Simulation summary

Ba2AgAuO4 [No. 12], on the lattice of Sr2AgAuO4 | CAM-B3LYP | calculated bandgap: 5.83 eV
Ac2Lu2Te5S [No. 8], -2.4% biaxial strain in the (010) plane | PET-MAD-S 1.6 (machine-learned potential) | lowest optical-branch frequency at the BZ center (negative for an imaginary mode): 39.23 cm⁻¹
CaLaIrCu [No. 38] | vdW-DF-C09 (remark: without LO-TO splitting) | ω_max(Γ): 203 cm⁻¹
TiF2Cl2 [No. 13], at 4.5 GPa | r²SCAN+D3(BJ) (remark: without LO-TO splitting) | ω_max(Γ): 605 cm⁻¹
TaCuSn [P63/mmc] | LDA (remark: doubtful: it includes the strain energy of another functional's geometry) | E_form: 0.10 eV atom⁻¹
Ca3PBrI2 [No. 6] | r²SCAN | average ε∞: 3.708 | polarization-averaged long-wavelength refractive index: 1.925
LaScNi2Al2 [No. 164] | LDA | calculated bandgap: 0.00 eV
TiV4AlC2 [No. 187] | MACE-MPA-0 (machine-learned potential) | Hill-averaged shear modulus GH: 60.08 GPa | E_VRH: 164.1 GPa | stiffness matrix element C11: 297.1 GPa | stiffness matrix element C12: 163.3 GPa | stiffness matrix element C13: 138.1 GPa | stiffness matrix element C33: 364.1 GPa
Ca3PtAl3Sn2 [P-62m] | rSCAN (remark: doubtful: it includes the strain energy of another functional's geometry) | E_form: -0.72 eV atom⁻¹
CrCu2Pd [No. 123] | MACE-MPA-0 (machine-learned potential) | lowest optical-branch frequency at the BZ center (negative for an imaginary mode): 135.6 cm⁻¹
Cs3TaS2Se2 [No. 42] | r²SCAN | average volume per atom: 39.5 Å3/atom
GaAl2N3 [No. 119], -1% biaxial strain in the (001) plane | HSE06@PBE | calculated bandgap: 4.47 eV; vs experiment: GaAl2N3 (alloy, P63mc): band gap = 4.87 eV (film, optical transmittance and reflectance)
CCl2F2 (R-12) [No. 43], at 1.5 GPa | r²SCAN+D3(BJ) (remark: without LO-TO splitting) | ω_max(Γ): 1123 cm⁻¹
KAg2PSe4 [No. 121] | r²SCAN | lowest optical-branch frequency at the BZ center (negative for an imaginary mode): 10.47 cm⁻¹
Ga4Se3S5 [P1] | MS0 | hole effective mass mh* harmonically averaged over directions: 1.334 m_e
K3NaMoWO8 [No. 156] | r²SCAN | highest phonon frequency at q = 0 for the cell used in the calculation: 958.9 cm⁻¹
KLiO2 [No. 194] | GGA-PBEsol | static dielectric constant ε0: 7.8
Sc3Sb [No. 223] | OFR2 | E_form: -0.49 eV atom⁻¹
InAl3Sb4 [No. 121] | mBEEF | calculated bandgap: 1.34 eV
Zr2HfIn3 [No. 123] | r²SCAN | E_form: -0.38 eV atom⁻¹
Rb4HCl2Br [No. 10], +1% uniaxial strain along [100] | evGW@r²SCAN | calculated Eg^dir: 7.164 eV
GaPSiTe [No. 156] | PET-OMat-S+D3(BJ) (machine-learned potential) | bulk modulus K: 38 GPa
CsBaN3O6 [R3] | GGA-PBEsol (remark: without LO-TO splitting) | ω_max(Γ): 1344 cm⁻¹
HfSnS4 [No. 30] | PET-OMAD-S (machine-learned potential) | polycrystalline transverse sound velocity: 2.319 km/s | elastic Debye temperature θD: 278.1 K